Computed values

Cu2GaAl3 (P-4m2, no. 115) was studied in GAM, where its volume equals 16.2 Å³ per atom. Within SevenNet-0 (machine-learned potential), ZnMoN2 (P63/mmc, no. 194) is found to have a volume of 9.7 Å³ per atom. Within r²SCAN+rVV10+SOC, CsNa2InCl6 (R3, no. 146) is found to have a volume of 27.7 Å³ per atom. Ba2GaTaO6 (Fm-3m, no. 225) was studied in HSE06, where its volume equals 13.0 Å³ per atom. Within HSE06, SrYAgSe3 (Cmcm, no. 63) is found to have a volume of 25.8 Å³ per atom. ZnPbAs2 (I-42d) (at 2 GPa) was studied in optB88-vdW, where its volume equals 26.7 Å³ per atom. Within r²SCAN, HgZn4SeTe4 (Cm, no. 8) (under biaxial strain of +1.5% in the (001) plane) is found to have a volume of 28.9 Å³ per atom. Within PBEsol, Mg3Pb4S7 (R-3m, no. 166) (+1.5% strain applied along the [0001] axis) is found to have a volume of 22.2 Å³ per atom. Experiment gives SrV2O6 (Pnma) at ambient pressure a volume of 12.49 Å³/atom (diffraction). SrV2O6 (C2/m, no. 12) (external pressure of 2 GPa) was studied in optB88-vdW, where its volume equals 12.9 Å³ per atom. Within mBEEF, Sc4AsSb3 (Cmmm, no. 65) is found to have a volume of 24.0 Å³ per atom. HfTaPt10 (C2/m, no. 12) (under biaxial strain of -1% in the (001) plane) was studied in HSE06, where its volume equals 15.5 Å³ per atom. Within SevenNet-l3i5 (machine-learned potential), FePt2Rh (I-4m2, no. 119) (external pressure of 4 GPa) is found to have a volume of 14.2 Å³ per atom. Within r²SCAN, NiAu3 (P4/mmm, no. 123) (under biaxial strain of -1.5% in the (001) plane) is found to have a volume of 15.7 Å³ per atom. InGa2Al2As5 (I-4m2, no. 119) was studied in r²SCAN, where its volume equals 23.9 Å³ per atom. HgHf2Ti (P4/mmm, no. 123) was studied in mBEEF, where its volume equals 19.7 Å³ per atom. HfNbZn2 (Fm-3m, no. 225) was studied in HSE06, where its volume equals 17.0 Å³ per atom. Within r²SCAN, CsLi2RhCl6 (R-3, no. 148) is found to have a volume of 27.5 Å³ per atom. Within r²SCAN, InAlSb2 (R3m, no. 160) (-0.8% strain applied along the [11-20] axis) is found to have a volume of 32.1 Å³ per atom. Within r²SCAN, NbVO5 (P4/nmm, no. 129) (external pressure of 9 GPa) is found to have a volume of 12.4 Å³ per atom. V6PtMg (Pm-3) was studied in PBEsol, where its volume equals 13.7 Å³ per atom. Within PET-OMAD-S (machine-learned potential), LaY3Se4 (Pm-3m, no. 221) is found to have a volume of 24.1 Å³ per atom. AuCoO2 (R-3m, no. 166) was studied in r²SCAN, where its volume equals 11.0 Å³ per atom. Within OFR2, Ti2NbSi2 (P4/mbm) (-1.5% uniaxial strain along [110]) is found to have a volume of 15.1 Å³ per atom. La2Al3Si (Pmm2, no. 25) was studied in PBEsol+D3(BJ), where its volume equals 22.6 Å³ per atom. AlP (P42/mnm, no. 136) (under biaxial strain of -3% in the (100) plane) was studied in PBEsol, where its volume equals 20.7 Å³ per atom. Mn2OSe (I-42d, no. 122) was studied in PBEsol (remark: not the ground state), where its volume equals 17.6 Å³ per atom. Cr2Ta2C3 (C2/m, no. 12) was studied in PBEsol, where its volume equals 10.7 Å³ per atom. Co3GaAl2 (P4/mmm, no. 123) was studied in PBEsol, where its volume equals 11.3 Å³ per atom. Li2ScO2F (P-3m1, no. 164) was studied in PBEsol, where its volume equals 9.6 Å³ per atom. Mg2Zn2SSe3 (R3m, no. 160) was studied in r²SCAN, where its volume equals 23.6 Å³ per atom. Co2Al2Si (P-3m1, no. 164) was studied in LDA, where its volume equals 12.3 Å³ per atom. Within HSE06, SrYScTe4 (P2/m, no. 10) is found to have a volume of 36.0 Å³ per atom.